Calculated properties

In3Yb (Pm-3m, #221)
functional: AM05
mean atomic volume: 23.7 A^3/atom
observed: volume = 24.51 Å³/atom (diffraction)

CuSO4 (Pnma, #62)
functional: revPBE
remark: it relaxed far from the starting structure
ΔEf: -0.88 eV/atom
observed: formation enthalpy = -769.9 kJ/mol, or -1.33 eV/atom (orthorhombic, 298 K)

Ni3TeO6 (R3, #146)
functional: PBE+U
unit-cell edge length a: 5.198 Å
c-axis lattice parameter: 14.036 Å
observed: a = 5.106, c = 13.762 Å (295 K, X-ray powder diffraction)

trirutile-type Ta2NiO6
functional: PBE+D3
remark: in its own antiferromagnetic order
total magnetic moment per atom: 0.00 μB per atom